compound	symmetry	method	remark	calculated VBM–CBM gap [eV]	expt.
cubic KMgCl<sub>3</sub>	-	evGW0	-	8.41	-
PbZn2TiO6	R3	HSE06 hybrid DFT	-	2.60	-
UTiO<sub>5</sub>	P222<sub>1</sub>, no. 17	HSE06 hybrid DFT	-	2.36	-
AgAlGeSe<sub>4</sub>	I-4, no. 82	r2SCAN+rVV10	-	1.80	AgAlGeSe4 (phase not stated): band gap = 2.02 eV
Li<sub>2</sub>ZnF<sub>4</sub>	P4<sub>1</sub>22, no. 91	HSE06 hybrid DFT	-	7.74	-
LaMg<sub>3</sub>P<sub>3</sub>	Pnma, no. 62	HSE06 hybrid DFT	-	1.06	-
Sr<sub>2</sub>SiS<sub>4</sub>	P2<sub>1</sub>/m, no. 11	HSE06 hybrid DFT	-	3.96	optical gap = 4.35 eV (roughly, the onset of absorption, at an unstated temperature, by diffuse reflectance, on a powder)
TiNF	R-3m, no. 166	HSE06 hybrid DFT	-	2.58	-
ScNi<sub>4</sub>As<sub>2</sub>	P4<sub>2</sub>/mnm, no. 136	r2SCAN meta-GGA	-	0.00	-
α-NaFeO2-type KBiSe<sub>2</sub>	-	HSE06 hybrid DFT	-	1.75	band gap = 1.09 eV (powder, diffuse reflectance)
CsRu<sub>4</sub>As<sub>3</sub>	P4/mmm, no. 123	r2SCAN+rVV10	-	0.00	-
LiDyO<sub>2</sub>	Pnma, no. 62	HSE06 hybrid DFT	4f levels left out	6.39	-